Computed values

8H-ZnS, uniaxial [0001] strain of +3% by PET-OMAD-S (machine-learned potential) -> V/N 19.5 Å3/atom; vs observed: unstrained ZnS (8-layer polytype, P63mc): volume = 19.71 Å³/atom (diffraction)
Ga1 Si1 Y1 (P-62m) by DFT-PBEsol -> V/N 19.2 Å3/atom
Al1 Ga1 P2 (P-4m2) by DFT-PBE -> V/N 20.9 Å3/atom
Cd2 S3 Sr1 (Cmmm) by DFT-PBEsol -> V/N 25.2 Å3/atom
LaCrTeO6 (P-31c) by DFT (r2SCAN) -> V/N 13.4 Å3/atom
PdNiSi2 (Pmm2) by PET-OMat-S (machine-learned potential) (remark: doubtful) -> V/N 13.0 Å3/atom
Ge1 Ni4 Si3 (Pm), (010) in-plane biaxial strain of -2.25% by DFT (r2SCAN) -> V/N 12.0 Å3/atom
S3 Se1 V1 W1 (P3m1) by rev-vdW-DF2 -> V/N 18.1 Å3/atom
Zr3GeO8 (Immm), -2% uniaxial strain along [010] by PET-MAD-S 1.6 (machine-learned potential) -> V/N 11.8 Å3/atom; vs observed: unstrained Zr3GeO8 (I-42m): volume = 10.91 Å³/atom (diffraction)
LaTi2Ga2Sb (P4mm), at 2 GPa by MACE-MPA-0 (machine-learned potential) -> V/N 21.6 Å3/atom
Ni4SiGeO8 (F-43m), -1.5% biaxial strain in the (001) plane by CHGNet 0.3.0 (machine-learned potential) -> V/N 9.8 Å3/atom
Co1 Cu1 (P3m1), (0001) in-plane biaxial strain of +1% by DFT-PBE -> V/N 11.7 Å3/atom